{"formula": "TiZrWN3", "sg": "P-6", "xc": "r²SCAN", "resistivity times mean free path, ρλ (along c) [10⁻¹⁶ Ω m²]": 18.25}
{"formula": "Mg2Hg2Se3Te", "sg": "No. 160", "case": "biaxially strained by +1% in the (11-20) plane", "xc": "MACE-MPA-0 (machine-learned potential)", "volume [Å³/atom]": 31.2}
{"formula": "Sr6HfO8", "sg": "No. 225", "xc": "PBEsol", "energy of formation [eV/atom]": -3.04}
{"formula": "magnesium orthosilicate", "sg": "No. 227", "case": "biaxially strained by -3.6% in the (001) plane", "xc": "r2SCAN+D3(BJ)", "remark": "without LO-TO splitting", "top optical phonon [cm-1]": 896, "experiment": "unstrained Mg2SiO4 (Fd-3m): highest zone-centre phonon 834 cm⁻¹ (Raman)"}
{"formula": "Hf2GaAl", "sg": "No. 225", "xc": "r²SCAN", "energy of formation [eV/atom]": -0.24}
{"formula": "RuMoSi4C6", "sg": "P3m1", "xc": "TPSS", "density of states within about 0.4 eV of the Fermi level [states/eV per atom]": 0.274}
{"formula": "Hf2CuC", "sg": "P63/mmc", "xc": "SevenNet-l3i5 (machine-learned potential)", "shear modulus (Hill average) [GPa]": 61.57, "Young's modulus (Hill average) [GPa]": 159.2, "elastic constant C11 [GPa]": 213.2, "elastic constant C12 [GPa]": 84.21, "elastic constant C13 [GPa]": 96.43, "elastic constant C33 [GPa]": 176.2}
{"formula": "NbSnS2Se2", "sg": "No. 164", "case": "biaxially strained by +1.2% in the (0001) plane", "xc": "r2SCAN+D3(BJ)", "volume [Å³/atom]": 22.8}
{"formula": "GaSb3Se4Te2", "sg": "No. 160", "case": "biaxially strained by +0.8% in the (0001) plane", "xc": "rVV10", "computed band gap [eV]": 0.00}
{"formula": "Ru5Pt", "sg": "No. 189", "xc": "PET-MAD-S 1.6 (machine-learned potential)", "volume [Å³/atom]": 13.8}
{"formula": "CuAl3", "sg": "No. 12", "xc": "BLYP", "density of states within about 0.2 eV of the Fermi level [states/eV per atom]": 0.336, "mean Fermi velocity [10⁵ m/s]": 11.59}
{"formula": "MgCd3O4", "sg": "No. 115", "xc": "r²SCAN", "lowest optical phonon at the zone centre (negative if imaginary) [cm⁻¹]": 55.04, "mean lattice thermal conductivity at 300 K [W/(m K)]": 12.69, "lattice thermal conductivity across the c axis at 300 K [W/(m K)]": 15.18, "lattice thermal conductivity along the c axis at 300 K [W/(m K)]": 7.729, "mean lattice thermal conductivity at 300 K with a single isotope of each element [W/(m K)]": 13.16}
{"formula": "Mg2Cd3HgS6", "sg": "No. 156", "xc": "PBEsol", "hole mass (harmonic mean over directions) [m_e]": 0.361, "shear modulus (Hill average) [GPa]": 17.28, "Young's modulus (Hill average) [GPa]": 47.26, "elastic constant C11 [GPa]": 89.44, "elastic constant C12 [GPa]": 48.66}
{"formula": "MgHg2SSe2", "sg": "No. 71", "xc": "r²SCAN", "volume [Å³/atom]": 22.1}
{"formula": "SmIrPt", "sg": "No. 74", "xc": "HSE06", "computed band gap [eV]": 0.00}
{"formula": "Sn4SiGe3", "sg": "No. 160", "xc": "PBEsol", "volume [Å³/atom]": 28.2}
{"formula": "Cs6Te2SeS", "sg": "No. 143", "xc": "optB86b-vdW", "hole mass (harmonic mean over directions) [m_e]": 1.351}
{"formula": "LaCuSb", "sg": "No. 194", "xc": "HSEsol+SOC", "computed band gap [eV]": 0.00}
{"formula": "1T-niobium ditelluride", "sg": "No. 164", "case": "under an applied pressure of 2 GPa", "xc": "r2SCAN+D3(BJ)", "remark": "without LO-TO splitting", "top optical phonon [cm-1]": 268, "experiment": "NbTe2 (monoclinic distorted 1T, C2/m) at ambient pressure: highest zone-centre phonon 254.1 cm⁻¹ (Raman spectroscopy)"}
{"formula": "TiGaAs", "sg": "No. 129", "xc": "r2SCAN+SOC", "volume [Å³/atom]": 16.8}
{"formula": "LiIBr2", "sg": "No. 166", "xc": "PBEsol", "volume [Å³/atom]": 30.3}
{"formula": "platinum ditelluride", "sg": "No. 164", "case": "+1% uniaxial deformation along [11-20], cell otherwise fixed", "xc": "HSE06", "computed band gap [eV]": 0.00, "experiment": "PtTe2 (1T monolayer, P-3m1): band gap 0.51 eV (monolayer, film, scanning tunneling spectroscopy)"}
{"formula": "La2CrMoO8", "sg": "No. 5", "xc": "PBEsol0", "largest spin moment on one atom [μB]": 1.851}
{"formula": "BaSrAgBi", "sg": "No. 216", "xc": "PBEsol+D3", "lowest optical phonon at the zone centre (negative if imaginary) [cm⁻¹]": 63.83}
{"formula": "Li2BaSrSb2", "sg": "No. 164", "case": "fixed Li2BaCaSb2 cell", "xc": "PET-OMAD-S+D3(BJ) (machine-learned potential)", "lowest optical phonon at the zone centre (negative if imaginary) [cm⁻¹]": 86.37}
{"formula": "MgLaNi2P2", "sg": "P-3m1", "case": "-1.5% biaxial strain in the (11-20) plane, other dimensions held", "xc": "MACE-MPA-0 (machine-learned potential)", "lowest optical phonon at the zone centre (negative if imaginary) [cm⁻¹]": 98.28}
{"formula": "EuMn2Sb2", "sg": "P3m1", "xc": "PBEsol", "mean distance to the nearest neighbour [Å]": 2.710, "lattice constant a [Å]": 4.382}
{"formula": "Ba3PtO4", "sg": "No. 139", "case": "biaxially strained by +0.5% in the (001) plane", "xc": "HSE06", "computed band gap [eV]": 3.02}
{"formula": "LuSeF", "sg": "No. 187", "xc": "PBEsol", "energy of formation [eV/atom]": -2.75}
{"formula": "BaLaCd2Zn2", "sg": "No. 164", "case": "fixed BaLaAu2Zn2 cell", "xc": "PBEsol", "density of states within about 0.2 eV of the Fermi level [states/eV per atom]": 1.039, "Drude plasma energy (mean over directions) [eV]": 4.000, "Drude plasma energy (in the basal plane) [eV]": 4.511, "Drude plasma energy (along c) [eV]": 2.703, "resistivity times mean free path, ρλ (mean over directions) [10⁻¹⁶ Ω m²]": 12.39, "resistivity times mean free path, ρλ (in the basal plane) [10⁻¹⁶ Ω m²]": 10.46}
{"formula": "Ti3RuCd2", "sg": "No. 123", "xc": "PET-OMat-S (machine-learned potential)", "bulk modulus [GPa]": 112}
{"formula": "Cd2MnS3", "sg": "P63mc", "xc": "r²SCAN", "remark": "not the ground state; without LO-TO splitting", "top optical phonon [cm-1]": 324}